With SevenNet-0 (machine-learned potential), we obtain for CuHg2GaSe2S2 [Fmm2] (1 + 1 superlattice) a volume per atom of 24.5 Å3/atom.
Calculations on Ag3 In1 [I4/mmm, No. 139] with PET-OMat-S (machine-learned potential) yield a volume per atom of 19.0 Å3/atom. In experiments on Ag3 In1 (Pm-3m), the volume is 17.79 Å³/atom (diffraction).